zinc-blende indium arsenide / HSEsol / Debye temperature (Θ_D) 257 K; vs expt.: Debye temperature 249 K (bulk value)
spinel tin nitride in Fd3̄m, no. 227 / PBEsol, Reuss's bound at 300 K, on the crystal relaxed again in that / bulk modulus 171 GPa; vs expt.: bulk modulus 158 GPa (powder, high-pressure X-ray diffraction in argon)
L12 PdCu3 in Pm-3m / RPBE / formation energy -0.10 eV/atom
altaite (lead telluride) / AM05 / P-wave velocity 3.06 km s⁻¹ / shear wave velocity 1.79 km s⁻¹ / Debye temperature (Θ_D) 174 K; vs expt.: longitudinal speed of sound 2900 m/s, or 2.9 km/s (NaCl type), transverse speed of sound 1610 m/s (rock-salt, ultrasonic), Debye temperature 168 K (rocksalt, single crystal, calorimetric, thermal relaxation calorimetry)
antimony telluroiodide (SbTeI) in C2/m, no. 12 / DFT-LDA / volume 33.0 Å³/atom; vs expt.: volume 34.63 Å³/atom (diffraction)
layered monoclinic germanium disulfide / HSE06+D3 / a 6.665 angstrom / b-axis length 15.955 angstrom / lattice parameter c 11.143 angstrom / unit-cell angle β 90.79 degrees; vs expt.: a = 6.695, b = 16.037, c = 11.423 Å (monoclinic layered, single crystal, 300 K, single-crystal X-ray diffraction, on the paper's own axes)
Rh2O3 in R-3c, on the r2SCAN structure / LC-ωPBE / calculated band gap 8.35 eV; vs expt.: optical gap 1.22 eV (Rh2O3-I, corundum, indirect, weak transition near 830 nm, reflectance)
Ba₃Gd₂P₄S₁₆ in Pbcn, no. 60 / vdW-DF2 / a 19.767 angstrom / b-axis length 10.579 angstrom / lattice parameter c 13.062 angstrom; vs expt.: a = 19.127, b = 10.28, c = 12.648 Å (293 K, diffraction, on the paper's own axes)
Ba₂CuO₆Te in C2/m, no. 12, on the r2SCAN structure / r2SCAN0 / calculated direct band gap 4.98 eV
rock-salt titanium carbide / DFT (PBEsol) / a 4.294 angstrom; vs expt.: a = 4.329 Å (NaCl (B1) type, stoichiometric composition)
Ni₃Ta in P2₁/m, no. 11 / DFT (PBEsol) / formation energy -0.39 eV/atom
TbIG (terbium iron garnet) / r2SCAN0 (remark: 4f moments left out) / Fe spin moment 4.11 Bohr magnetons